Calculated properties

revPBE gives CuNiLa2Sb4 (space group P-4m2) an electronic density of states near the Fermi level (within about 0.2 eV) of 0.488 states/eV per atom.
PET-OMat-S (machine-learned potential) gives Mn3TiO6 (space group R3) (remark: without LO-TO splitting) a highest-frequency Γ mode without LO–TO splitting of 623 cm-1.
PBEsol gives Sn2NiCuAg4 (space group P-4m2) a cell parameter a of 4.146 Å, a cell parameter along the c axis of 7.639 Å, a D_calc of 10.01 g/cm3 and an average distance from each atom to its closest neighbor of 2.739 Å.
PBEsol gives 2H-WTe2 (space group P63/mmc) (uniaxial strain ε = +0.75% along [1-100]) a computed E_g of 0.8 eV. In experiments on WTe2 (Pmn21), the band gap is 0.07 eV (nanostructure, 1 layer, micro-focus laser ARPES at 30-40 K).
PET-MAD-S 1.6 (machine-learned potential) gives PbCs2F6 (space group Fm-3m) an aggregate compressional wave velocity V_P of 2.604 km s⁻¹, a shear sound speed (polycrystalline) of 1.651 km s⁻¹ and a Debye temperature from elastic constants of 192.1 K.
PBEsol predicts that Ti3Ag (space group Pm-3m) (-1% biaxial strain in the (001) plane) has an electronic density of states near the Fermi level (within about 0.2 eV) of 1.847 states/eV per atom and a mean Fermi velocity ⟨v_F⟩ of 1.589 10⁵ m/s.
LDA predicts that Cs2SnI6 (space group Fm-3m) has an E_f of -1.3 eV per atom.
r2SCAN predicts that Cu3AgNi2F12 (space group Cmmm) has a magnetic moment per atom of 0.2 μB/atom.
PBEsol predicts that AlGa5In2P8 (space group P3m1) (uniaxial strain ε = +3% along [1-100]) has a cell parameter a of 3.990 Å, a cell parameter along the c axis of 25.75 Å, a D_calc of 4.070 g/cm3, an average distance from each atom to its closest neighbor of 2.391 Å, a minimum first-shell coordination distance d_min of P of 2.354 Å and a longest center-to-vertex distance in the P coordination polyhedron of 2.544 Å.
PBE+rVV10L gives a 2D sheet of ZrSnTe4 a work function Φ of 5.3 eV.
PBE+D3(BJ) gives Al2AsSb (space group Pmn21) (-4.5% uniaxial strain along [010]) a conduction-band effective mass of 0.33 m_0.
r2SCAN gives NbTaN2 (space group Imm2) a D_calc of 11.56 g/cm3 and an average distance from each atom to its closest neighbor of 2.227 Å.